Simulation summary

1. YbMn2Ga2 (space group I4/mmm, tetragonal): r²SCAN (remark: not the ground state; 4f moments left out) net spin moment 1.47 μB per atom
2. BaAgAlF6 (space group P312, trigonal), P = 3 GPa: GGA-PBEsol atomic volume 15.4 A^3/atom
3. Na2SeS (space group P63mc), -1.6% biaxial strain in the (10-10) plane: LDA (remark: doubtful) harmonic mean of the directional hole effective masses 0.538 m₀
4. Hf2TeSH2Br2 (space group Pm, monoclinic): rev-vdW-DF2 atomic volume 19.5 A^3/atom
5. HgCl2 (space group P-3m1, trigonal): HSE06+D3 (remark: doubtful: two programs disagree under rev-vdW-DF2) calculated band-gap energy 3.35 eV; vs measured: HgCl2 (Pnma): band gap = 4.4 eV
6. FeZn2Al6 (space group P-62m), +1% biaxial strain in the (0001) plane: LDA density of states within about 0.2 eV of the Fermi energy 0.432 states/eV per atom
7. BaK2GeSSe3 (space group P1, triclinic), constrained to the BaAg2GeSSe3 lattice: r²SCAN calculated band-gap energy 1.82 eV
8. HgInPSe (space group R3m): HSE calculated smallest valence-to-conduction band gap at the same k-point 0.619 eV
9. Mo3Se4Te2 (space group P-6m2, hexagonal): r2SCAN+D3(BJ) ΔE_f -0.57 eV per atom
10. C12H10Cl2CdN2O4 (space group P-1, triclinic): r2SCAN+D3(BJ) calculated band-gap energy 2.84 eV
11. C16H10ZnN4O2 (space group P-1, triclinic): r2SCAN+D3(BJ) (remark: doubtful) CBM effective mass 6.32 m₀
12. KNaZnO2 (space group C2/m, monoclinic): MACE-MPA-0 (machine-learned potential) (remark: without LO-TO splitting) highest Γ-point phonon frequency 486 cm^-1
13. Au5In2Sn (space group I4/mmm, tetragonal): r²SCAN ΔE_f -0.07 eV per atom
14. Ni3In (space group Pm-3m, cubic), +3.6% shear, axes [110] and [001]: HSE calculated band-gap energy 0.00 eV; vs measured: unstrained Ni3In (P63/mmc): band gap = 0 eV (a metal, no gap)
15. C12H12N2Te2 (space group P-1), at 3 GPa: rVV10 (remark: doubtful: the cell isn't fully relaxed) CBM effective mass 0.74 m₀
16. SrPdPO6 (space group P312, trigonal): HSE B_0 126 GPa
17. NaLaIn2Cl6 (space group R3, rhombohedral): HSE calculated smallest valence-to-conduction band gap at the same k-point 4.738 eV
18. Al2Si2P3Br3, sheet: N12-SX calculated band-gap energy 3.43 eV
19. Bi2AlS4I (space group C2/m, monoclinic): TM optical transition energy (median) 4.013 eV
20. LaPd3B (space group Pm-3m): HSE ΔE_f -0.68 eV per atom
21. Ca3Ag2In (space group P4/mmm): HISS atomic volume 27.4 A^3/atom
22. Fe3RhNi8 (space group C2/m): GGA-PBEsol atomic volume 10.9 A^3/atom
23. Sn2Te3 (space group R-3m, rhombohedral), +1.5% (0001) biaxial strain: rVV10 density of states within about 0.2 eV of the Fermi energy 0.534 states/eV per atom, E_strained − E_unstrained 1.698 meV/atom, average of the two in-plane principal stresses (tension taken as positive) 0.460 GPa
24. Fe2NiPd (space group P4/nmm, tetragonal): HSE (remark: doubtful: it includes the strain energy of another functional's geometry) ΔE_f -0.19 eV per atom
25. TiTaNb3 (space group Fmm2, orthorhombic): MACE-MPA-0 (machine-learned potential) atomic volume 18.0 A^3/atom
26. La2IrIn8 (space group P4/mmm, tetragonal): LDA (remark: doubtful: it includes the strain energy of another functional's geometry) ΔE_f -0.47 eV per atom
27. CdSc2SnO6 (space group R3, rhombohedral): MS-B86bl CBM effective mass 0.41 m₀
28. Ru2NiSnSi2 (space group P4/mmm), on the lattice of Ru2NiGeSi2: GGA-PBEsol density of states within about 0.2 eV of the Fermi energy 0.380 states/eV per atom, Poisson's ratio (Voigt–Reuss–Hill average) 0.363, speed of sound (longitudinal, polycrystalline) 6.608 km/s, transverse elastic wave velocity in the polycrystal 3.064 km/s, Debye temperature from elastic wave velocities 445.1 K
29. K2NaLaF6 (space group I4/m, tetragonal), -0.75% (001) biaxial strain: GGA-PBEsol atomic volume 17.5 A^3/atom
30. Al3Ga3N5As (space group P3m1, trigonal): SevenNet-0 (machine-learned potential) Hill shear modulus 20.81 GPa, polycrystalline Young's modulus (Hill) 57.33 GPa, c11 232.2 GPa, c12 98.26 GPa, c13 28.80 GPa, c33 71.67 GPa
31. GeHgS2 (space group P3m1, trigonal): SCAN atomic volume 23.8 A^3/atom
32. CaInI3 (space group P21/m, monoclinic): r2SCAN+rVV10 atomic volume 40.8 A^3/atom